Ti3Hg (Pm-3m): calculated and measured properties

### Lattice constant a
| source | value | notes |
|---|---|---|
| expt. | 4.165 Å | Cu3Au type, high-temperature form |
| DFT-LDA | 4.037 Å | calculated |
| GGA-PBEsol | 4.077 Å | calculated |

### Volume
| source | value | notes |
|---|---|---|
| expt. | 18.07 Å³/atom | diffraction |
| SCAN | 17.14 Å³/atom | calculated |
| PET-OMAD-S (machine-learned potential) | 16.92 Å³/atom | calculated |
| GGA-PBE | 17.71 Å³/atom | calculated |
| PET-OMat-S (machine-learned potential) | 17.74 Å³/atom | calculated |
| revPBE | 18.07 Å³/atom | calculated |
| RPBE | 18.21 Å³/atom | calculated |
| r²SCAN | 17.44 Å³/atom | calculated |
| MACE-MPA-0 (machine-learned potential) | 17.45 Å³/atom | calculated |
| DFT-LDA | 16.45 Å³/atom | calculated |
| GGA-PBEsol | 16.95 Å³/atom | calculated |